Simulation summary

Experiment gives Os (P63/mmc) a volume of 13.99 Å³/atom (diffraction). According to vdW-DF2, Os [P63/mmc] has an atomic volume of 15.3 Å3/atom.

According to HSE, β-tripotassium hexafluoroaluminate has a unit-cell edge length a of 13.409 Å and a c-axis lattice parameter of 8.644 Å.

According to HSE, monoclinic chromous fluoride [P2₁/c] has a theoretical band gap E_g of 3.99 eV.

In experiments on FeSO4 (orthorhombic, Cmcm), the ordered moment is 4.1 μB (for Fe, 4.2 K). At the BEEF-vdW level, β-iron(II) sulphate shows a spin moment at the Fe site of 3.35 μ_B.

According to r2SCAN+D3, C15 HfMo₂ has a total magnetic moment per atom of 0.00 μB per atom.

Measurements on KMgF3 (Pm-3m) find a bulk modulus of 75.1 GPa (adiabatic). According to r²SCAN, perovskite potassium trifluoromagnesate has a K_0 of 78 GPa.

As measured, Nd2Te3 (Pnma) has a = 12.186, b = 4.387, c = 11.869 Å (153 K, diffraction, on the paper's own axes). According to optB88-vdW, orthorhombic dineodymium tritelluride [Pnma] has a unit-cell edge length a of 12.360 Å, a cell parameter along the b axis of 4.428 Å and a c-axis lattice parameter of 12.017 Å.

Experimentally, V2O3 (R-3c) has a = 4.952, c = 14.003 Å (corundum, single crystal, metallic phase). According to vdW-DF3-opt2, corundum-type V2O3 [R-3c] has a unit-cell edge length a of 4.812 Å and a c-axis lattice parameter of 14.253 Å.

In the lab, SnS2 (P-3m1) shows a formation enthalpy of -168 kJ/mol (trigonal). At the LDA level, 2H-SnS2 [P-3m1] shows a ΔE_f of -0.43 eV/atom.

At the r2SCAN0 level, monoclinic gallium sesquioxide shows an elastic constant C33 of 388 GPa, an elastic constant C44 of 59.6 GPa and an elastic constant C66 of 106 GPa.

At the r2SCANh level, natisite-type GeLi₂O₅Ti shows an ε_inf of 3.35.

Experimentally, K2CrO4 (Pnma) has a formation enthalpy of -1383 kJ/mol (orthorhombic, 298 K). According to RPBE, orthorhombic dipotassium chromate [Pnma] (remark: it relaxed far from the starting structure) has a ΔE_f of -1.96 eV/atom.

According to BLYP, tetragonal neodymium aluminum germanide NdAlGe [I4₁md] has a ΔE_f of -0.65 eV/atom.

In experiments on Ba2O15P5Rb (Pc), the volume is 14.94 Å³/atom (173 K, diffraction). At the MS2 level, monoclinic Ba₂O₁₅P₅Rb [Pc] shows an atomic volume of 15.2 Å3/atom.

Measurements on La2O2S (P-3m1) find a volume of 19.70 Å³/atom (diffraction). At the r2SCANh level, hexagonal La2O2S [P-3m1] shows an atomic volume of 19.8 Å3/atom.

Experiment gives Si (Fd-3m) a = 5.43 Å (face-centred cubic). At the r2SCAN+rVV10 level, diamond cubic Si [Fd-3m] shows a unit-cell edge length a of 5.436 Å.